According to r²SCAN, Rh18Zn11B8 [P4/mbm] has an unscreened free-carrier plasma energy ħω_p of 3.48 eV, a minimum Drude plasma frequency over polarization directions of 1.99 eV, a first (lowest) plasmon energy of 16.29 eV, a localized surface plasmon resonance quality factor −ε1/ε2 at 633 nm of 0.01, a solar absorptance of an opaque sample of 43 % and a visible transmittance T_vis at a film thickness of 10 nm of 28 %.

According to r²SCAN, Co3InB [Pm-3m] has an unscreened free-carrier plasma energy ħω_p of 2.44 eV, a first (lowest) plasmon energy of 15.80 eV, a localized surface plasmon resonance quality factor −ε1/ε2 at 633 nm of 0.13, a solar absorptance of an opaque sample of 45 %, a visible transmittance T_vis at a film thickness of 10 nm of 31 % and an average interband dielectric loss factor ε″ over the 800–2500 nm band of 36.

At the r²SCAN level, HfN [P63/mmc] shows an unscreened free-carrier plasma energy ħω_p of 2.55 eV, a minimum Drude plasma frequency over polarization directions of 2.10 eV, a first (lowest) plasmon energy of 3.31 eV, an interband absorption onset energy of 0.35 eV, a transparency bandwidth above the plasmon resonance of 0.00 eV and a localized surface plasmon resonance quality factor −ε1/ε2 at 633 nm of 0.26. Measurements on HfN (Fm-3m) find a plasma energy of 8.01 eV (film, 295 K, Drude-Lorentz fit to published optical spectra).

According to r²SCAN+rVV10, Sr6RhIr [Amm2] has an unscreened free-carrier plasma energy ħω_p of 2.55 eV, a minimum Drude plasma frequency over polarization directions of 2.02 eV, a first (lowest) plasmon energy of 6.10 eV, a localized surface plasmon resonance quality factor −ε1/ε2 at 633 nm of 0.22, a solar absorptance of an opaque sample of 48 % and a visible transmittance T_vis at a film thickness of 10 nm of 39 %.

According to r²SCAN, Fe2MnAl [P4mm] has an unscreened free-carrier plasma energy ħω_p of 4.92 eV, a first (lowest) plasmon energy of 16.68 eV, a solar absorptance of an opaque sample of 40 %, a visible transmittance T_vis at a film thickness of 10 nm of 23 %, a width of the energy range where the principal components of Re ε differ in sign of 0.00 eV and an average interband dielectric loss factor ε″ over the 800–2500 nm band of 35.

At the r²SCAN level, Sc3CSb [Pm-3m] shows an unscreened free-carrier plasma energy ħω_p of 4.10 eV, a first (lowest) plasmon energy of 15.64 eV, a solar absorptance of an opaque sample of 54 %, a visible transmittance T_vis at a film thickness of 10 nm of 45 % and an average interband dielectric loss factor ε″ over the 800–2500 nm band of 18.

According to r²SCAN, Ag2CuInSe4 [I-42m] has an unscreened free-carrier plasma energy ħω_p of 2.22 eV, a minimum Drude plasma frequency over polarization directions of 0.79 eV, a first (lowest) plasmon energy of 15.72 eV, a solar absorptance of an opaque sample of 61 %, a visible transmittance T_vis at a film thickness of 10 nm of 59 % and a width of the energy range where the principal components of Re ε differ in sign of 0.00 eV.

At the r²SCAN level, Ta4Nb5Pd [P4/mmm] shows an unscreened free-carrier plasma energy ħω_p of 5.77 eV, a minimum Drude plasma frequency over polarization directions of 4.56 eV, a first (lowest) plasmon energy of 13.62 eV, a localized surface plasmon resonance quality factor −ε1/ε2 at 633 nm of 0.49, a solar absorptance of an opaque sample of 32 % and a visible transmittance T_vis at a film thickness of 10 nm of 24 %.

According to r²SCAN, CaPtSn [Pnma] has an unscreened free-carrier plasma energy ħω_p of 3.94 eV, a minimum Drude plasma frequency over polarization directions of 3.10 eV, a first (lowest) plasmon energy of 12.98 eV, a localized surface plasmon resonance quality factor −ε1/ε2 at 633 nm of 0.33, a solar absorptance of an opaque sample of 43 % and a visible transmittance T_vis at a film thickness of 10 nm of 43 %.

At the r²SCAN level, Ta3Nb3Ir2 [R32] shows an unscreened free-carrier plasma energy ħω_p of 3.89 eV, a first (lowest) plasmon energy of 16.83 eV, a solar absorptance of an opaque sample of 35 %, a visible transmittance T_vis at a film thickness of 10 nm of 11 %, a width of the energy range where the principal components of Re ε differ in sign of 0.00 eV and an average interband dielectric loss factor ε″ over the 800–2500 nm band of 56.

At the r²SCAN level, La2IrSn [Cmcm] shows an unscreened free-carrier plasma energy ħω_p of 3.43 eV, a minimum Drude plasma frequency over polarization directions of 1.97 eV, a first (lowest) plasmon energy of 12.43 eV, a solar absorptance of an opaque sample of 48 %, a visible transmittance T_vis at a film thickness of 10 nm of 34 % and a width of the energy range where the principal components of Re ε differ in sign of 0.10 eV.

According to r²SCAN, BaRhIn [C2/m] has an unscreened free-carrier plasma energy ħω_p of 3.13 eV, a minimum Drude plasma frequency over polarization directions of 2.06 eV, a first (lowest) plasmon energy of 9.63 eV, a localized surface plasmon resonance quality factor −ε1/ε2 at 633 nm of 0.19, a solar absorptance of an opaque sample of 45 % and a visible transmittance T_vis at a film thickness of 10 nm of 36 %.